Simulation summary

| Compound | Symmetry | Functional | Remark | Highest optical phonon frequency at Γ [cm-1] | experiment |
|---|---|---|---|---|---|
| Co3MnSe4 | P-43m | r2SCAN+U | without LO-TO splitting | 268 | - |
| Sr4CrRuO8 | Cmmm | r2SCAN+U | without LO-TO splitting | 788 | - |
| ZnV2O2F8 | P-1 | r2SCAN+rVV10 | without LO-TO splitting | 1130 | - |
| CrNbVO6 | P4_2nm | r2SCAN+U | has imaginary modes; without LO-TO splitting | 819 | - |
| cuprous oxide | I4_1/amd | r²SCAN | without LO-TO splitting | 645 | Cu2O (cuprite, Pn-3m): highest zone-centre phonon 605 cm⁻¹ (single crystal, infrared reflectance with Kramers-Kronig transformation) |
| TiWN2 | P4/mmm | r²SCAN | has imaginary modes; without LO-TO splitting | 511 | - |
| Hf2SeS3 | P-3m1 | r2SCAN+rVV10 | without LO-TO splitting | 334 | - |
| AgMoTeO6 | P-31c | r²SCAN | without LO-TO splitting | 673 | - |
| Cu4CrSe4 | I-42m | r²SCAN | without LO-TO splitting | 273 | - |
| Cu4Al | P2_13 | r²SCAN | without LO-TO splitting | 374 | - |
| Sr4Hf3SnO12 | P-1 | r²SCAN | without LO-TO splitting | 811 | - |
| sodium tetrahydroxocuprate(II) | Pna2_1 | r²SCAN | without LO-TO splitting | 3785 | - |
| thallium bismuth telluride | R-3m | r2SCAN+rVV10 | without LO-TO splitting | 111 | - |
| lithium hafnate | C2/c | r²SCAN | without LO-TO splitting | 755 | - |
| BaMg(SO4)2 | R-3 | r²SCAN | without LO-TO splitting | 1167 | - |
| Ag2HgGeTeSe3 | Cm | r2SCAN+rVV10 | without LO-TO splitting | 271 | - |
| Cs2Sr2BiSb | P4mm | r2SCAN+rVV10 | without LO-TO splitting | 137 | - |
| potassium thiogallate | C2/c | r²SCAN | without LO-TO splitting | 394 | - |
| La3Ru | Pnma | r²SCAN | without LO-TO splitting | 143 | - |
| Sr3Bi2Se6 | R-3m | r2SCAN+rVV10 | without LO-TO splitting | 203 | - |
| Cu2ZrSn2S5 | C2/m | r²SCAN | has imaginary modes; without LO-TO splitting | 330 | - |
| tetragonal sodium thioantimonate | P-42_1c | r²SCAN | without LO-TO splitting | 392 | - |
| PdSnS3 | C2/m | r2SCAN+rVV10 | without LO-TO splitting | 387 | - |
| Fe(PO4)F | C2/c | r2SCAN+U | without LO-TO splitting | 1020 | - |
| alpha-PbO2-type manganese(II) fluoride | - | r2SCAN+U | without LO-TO splitting | 472 | MnF2 (P42/mnm): highest zone-centre phonon 476 cm⁻¹ (polarized Raman scattering at room temperature) |
| Cu3Fe4V6O24 | P1 | r2SCAN+U | without LO-TO splitting | 974 | - |
| BaAl4As2O12 | I4/m | r²SCAN | without LO-TO splitting | 852 | - |
| Sr2MgPtO6 | R-3 | r²SCAN | without LO-TO splitting | 738 | - |
| Cs2Ni3S4 | P63/mmc | r2SCAN+rVV10 | without LO-TO splitting | 381 | - |
| CuMnO3 | P-1 | PBEsol+U | without LO-TO splitting | 679 | - |
| Zr2CN | P4/mmm | r²SCAN | without LO-TO splitting | 512 | - |
| silver sulfate | I-42m | r²SCAN | without LO-TO splitting | 1055 | - |